With rev-vdW-DF2, we obtain for Y_Sn in 4H-tin(IV) sulfide (1 out of 8) (remark: doubtful: it includes the strain energy of another functional's geometry) a substitution energy E_sub of -2.45 eV.

With DFT-PBEsol, we obtain for trigonal Ni3AuInBi (space group P3m1) a near-Fermi-level density of states (DOS, window half-width ≈ 0.2 eV) of 0.444 states/eV per atom, a shear modulus (VRH average) of 30.90 GPa, a Hill-averaged Young's modulus of 86.37 GPa, an elastic tensor component C11 of 193.9 GPa, an elastic tensor component C12 of 126.2 GPa and an elastic tensor component C13 of 101.7 GPa.

With DFT-PBEsol, we obtain for neutral Pb_i in trigonal BaPbOsO6 (space group P312) (27 atoms per supercell) a total spin moment per cell of 2 μB and a maximum atom-resolved spin moment of 0.433 μB.

With DFT (r2SCAN), we obtain for Au_Pt in monoclinic Ba3PtAs4 (space group C2/m) (1 out of 5) (remark: doubtful) a substitution energy E_sub of 0.83 eV.

With DFT-PBEsol, we obtain for Pt_Au (5-fold site) in orthorhombic La2IrAu3Ga4 (space group C222) (1 out of 9) a substitution energy E_sub of -0.77 eV.

Calculations on the (110) surface of tetragonal AuSn4 (space group I41/a) (8.8-Å-thick slab) with DFT (LDA) yield a surface formation energy of 0.62 J m-2.

With DFT (r2SCAN), we obtain for neutral Va_Al (site 1 of 5) in tetragonal Ag3Al5 (space group P4mm) (32 atoms per supercell) a near-Fermi-level density of states (DOS, window half-width ≈ 0.4 eV) of 0.278 states/eV per atom.

With DFT (r2SCAN), we obtain for neutral Va_Ge (8-fold site) in tetragonal Y2Sc4Ge3O2 (space group I4/mmm) (33 atoms per supercell) a near-Fermi-level density of states (DOS, window half-width ≈ 0.4 eV) of 0.605 states/eV per atom.

Calculations on rhombohedral Pt2Te3 (space group R-3m) with DFT (r2SCAN) yield an a-axis lattice constant of 4.017 Å and a cell parameter along the c axis of 53.52 Å. When it is measured, a = 4.003, c = 50.89 Å (diffraction).

Calculations on the (100) surface of monoclinic ZrAg5 (space group C2/m) (13.1-Å-thick slab) with HISS yield a near-Fermi-level density of states (DOS, window half-width ≈ 0.2 eV) of 0.414 states/eV per atom.

With PET-OMat-S (machine-learned potential), we obtain for orthorhombic VRh2 (space group Pnma) a heat of formation of -0.38 eV atom⁻¹.

With r2SCAN+SOC, we obtain for Ga substituting for B in Ni2B (space group I4/mcm) (1 in 8) a substitution energy E_sub of 1.44 eV.

With DFT (r2SCAN), we obtain for tetragonal Ta2V2Si4As3P (space group I4mm) a volumetric mass density of 7.706 g/cm3, an avg. NN distance rNN of 2.545 Å, an a-axis lattice constant of 4.851 Å, a cell parameter along the c axis of 15.24 Å, an average nearest-neighbor distance around As (CN = 9) of 2.784 Å and an average nearest-neighbor distance around P (CN = 9) of 2.778 Å.

With DFT (r2SCAN), we obtain for the (110) surface of tetragonal MgZr3Ti2 (space group P4/mmm) (4.3-Å-thick slab) a workfunction of 3.67 eV.

Calculations on Ba2TiNbO6 (space group Fm-3m) with DFT-PBEsol (remark: doubtful) yield a near-Fermi-level density of states (DOS, window half-width ≈ 0.4 eV) of 0.197 states/eV per atom.

Calculations on Pd_Ir in cubic Y2IrRh (space group Fm-3m) (1 out of 8) with DFT (r2SCAN) yield an a-axis lattice constant of 6.841 Å, a mean dopant–neighbour distance over the 8 closest atoms of 2.993 Å and a volumetric strain based on volume per atom of 0.446 %.

With DFT-PBEsol, we obtain for orthorhombic Cs2CaClI3 (space group Immm) a heat of formation of -1.91 eV atom⁻¹.

With r2SCAN+rVV10, we obtain for the (100) surface of monoclinic silver nickel oxide (space group C2/m) (5.2-Å-thick slab) a maximum atom-resolved spin moment of 0.829 μB.

Calculations on the (11-20) surface of rhombohedral SrHfP2 (space group R3m) (5.7-Å-thick slab) with HISS (remark: doubtful: it includes the strain energy of another functional's geometry) yield a surface formation energy of 1.22 J m-2.

Calculations on neutral Va_O (site 3 of 8) in triclinic SrUSe2O8 (space group P-1) (24 atoms per supercell) with hybrid DFT (HSE06) yield a calculated HOMO-LUMO energy gap ΔEHL of 2.211 eV.

Calculations on the (001) surface of tetragonal chromium monosilicide (space group P4/nmm) (10.3-Å-thick slab) with DFT (r2SCAN) yield a magnetic moment per atom of 0.70 Bohr magnetons per atom.

With DFT (r2SCAN), we obtain for tetragonal ScMo2Al4 (space group I4/mmm) an a-axis lattice constant of 6.606 Å, a cell parameter along the c axis of 5.293 Å, a volumetric mass density of 4.958 g/cm3, an avg. NN distance rNN of 2.644 Å and a shortest nearest-neighbor distance of 2.594 Å.

With hybrid DFT (HSE06), we obtain for the (0001) surface of trigonal tristrontium diarsenide (space group P-3m1) (20.2-Å-thick slab) a calculated band-gap energy of 1.52 eV.

With HISS+SOC, we obtain for Se substituting for Te in a sheet of WTe2 (7.14% Se) (remark: doubtful) an ionisation energy of 4.77 eV.

With DFT (r2SCAN), we obtain for Pt_Pd (next to 4 Au, 4 In and 3 Pd) in rhombohedral Pd3Au2In2Sn (space group R3m) (8.33% Pt doping) a near-Fermi-level density of states (DOS, window half-width ≈ 0.4 eV) of 0.334 states/eV per atom.

With DFT (r2SCAN), we obtain for C_O (site 3 of 3) in monoclinic Ru2O5 (space group C2/c) (1 out of 20) an a-axis lattice constant of 12.24 Å, a b-axis length of 4.722 Å, a cell parameter along the c axis of 5.266 Å, a mean dopant–neighbour distance over the 3 closest atoms of 1.956 Å and a volumetric strain based on volume per atom of 1.162 %.

Calculations on a neutral Rh vacancy (site 3 of 4) in Ti2MoRh9 (space group P4/mmm) (48-atom cell, from the pure elements) with DFT-PBEsol yield a defect formation enthalpy ΔHf of 2.95 eV.

With DFT (r2SCAN), we obtain for the (11-20) surface of Ba6Sr8Ni (space group R-3) (11.3 Å film) an avg. NN distance rNN of 3.656 Å, a separation of the film's two opposite outermost atomic planes of 10.80 Å and a shortest nearest-neighbor distance of 2.860 Å.

With DFT-PBEsol, we obtain for trigonal Mg3Y3Pt2Al (space group P31m) a near-Fermi-level density of states (DOS, window half-width ≈ 0.4 eV) of 0.678 states/eV per atom.

Calculations on the (110) surface of monoclinic In3Se2S2 (space group C2/m) (11.1-Å-thick slab) with DFT-PBEsol yield a near-Fermi-level density of states (DOS, window half-width ≈ 0.2 eV) of 0.239 states/eV per atom.

Calculations on Co_Ir in tetragonal ZrTaIr2 (space group P4/mmm) (1 out of 16) with r2SCAN+rVV10 yield a substitution energy E_sub of 1.37 eV.

Calculations on the (110) surface of tetragonal MgNiN (space group P4/mmm) (13.2-Å-thick slab) with hybrid DFT (HSE06) (remark: doubtful) yield a maximum atom-resolved spin moment of 0.870 μB.